Computed values

Zr2Mo2CN3 [Cmmm] by PBEsol+DMFT => largest screened d-shell local moment in the paramagnetic phase 0.240 μ_B, max. d-shell μ_inst 1.724 μ_B, quasiparticle mass enhancement 1/Z 1.196
LiBa4AuC2O10 [I-42m] by HSE06 => θD from elastic constants 317.3 K
LaRhF6 [R-3] by r²SCAN (remark: doubtful: it relaxed to a cell whose proportions differ from the given one's by over 8%) => low-frequency dielectric constant 7.2
YSc2InN [P4/mmm] by PET-MAD-S 1.6 (machine-learned potential) (remark: without LO-TO splitting) => highest phonon wavenumber at q = 0 (without LO–TO splitting) 431 cm-1
Pb2SnSe2Te [P3m1] by MACE-MPA-0 (machine-learned potential) => heat of formation -0.48 eV atom⁻¹
Ba2CaH6 [Fm-3m] by vdW-DF3-opt2 => mh* (harmonic average over directions) 2.189 m₀, G_VRH 18.77 GPa, Hill-averaged Young's modulus 45.69 GPa, stiffness matrix element C11 61.44 GPa, stiffness matrix element C12 9.63 GPa
TiCoRuCu [F-43m] by MACE-MPA-0 (machine-learned potential) => compression modulus 178 GPa
Al3GaP2As2 [Amm2], +0.8% uniaxial strain along [100] by r²SCAN (remark: without LO-TO splitting) => highest phonon wavenumber at q = 0 (without LO–TO splitting) 422 cm-1
LaCeIr2Ga6 [Amm2], -1% biaxial strain in the (001) plane by r²SCAN (remark: without LO-TO splitting) => highest phonon wavenumber at q = 0 (without LO–TO splitting) 251 cm-1
ordered Sc0.8Ga0.2N [Immm] by PBEsol => softest optical mode frequency at q = 0 (negative if unstable) 91.54 cm-1
MgTi2C [R3m] by MACE-MPA-0 (machine-learned potential) => compression modulus 107 GPa
cubic CdTe, +2% uniaxial strain along [001] by r²SCAN => softest optical mode frequency at q = 0 (negative if unstable) 135.3 cm-1, lattice thermal conductivity at 300 K, averaged over x, y and z 6.821 W/(m K), lattice thermal conductivity perpendicular to the c axis at 300 K 6.731 W/(m K), κL,c(300 K) 7.000 W/(m K), κl,avg (300 K, no isotope scattering) 6.973 W/(m K) [experimental value: unstrained CdTe (F-43m): thermal conductivity = 7.5 W/(m K) (300 K), thermal conductivity = 0.06 W/(cm K) (298 K, approximate value), thermal conductivity = 6.28 W/(m K)]